DFT results

Ga4Se3S (P3m1) by PBE+D3(BJ) => mean atomic volume 23.9 A^3/atom
CaB<sub>2</sub>SnO<sub>6</sub> (R-3), at 12 GPa by PET-OMat-S (machine-learned potential) => mean atomic volume 10.4 A^3/atom; vs observed: CaB2SnO6 (R-3) at ambient pressure: volume 10.96 Å³/atom (diffraction)
Pd<sub>2</sub>CuIn (P-6m2) by PW91 => mean atomic volume 18.5 A^3/atom
KTiSn<sub>2</sub>O<sub>6</sub> (Amm2) by revTPSS => mean atomic volume 19.9 A^3/atom
B20 RuSi by PET-OMat-S (machine-learned potential) => mean atomic volume 13.3 A^3/atom
YGaAl<sub>2</sub>N<sub>4</sub> (P-42m) by PBEsol => mean atomic volume 12.4 A^3/atom
AuAl (Cmmm) by LDA => mean atomic volume 16.1 A^3/atom
ordered W<sub>0.5</sub>Mo<sub>0.5</sub>O<sub>3</sub> (Cmm2), -1% uniaxial strain along [100] by MACE-MPA-0 (machine-learned potential) => mean atomic volume 14.6 A^3/atom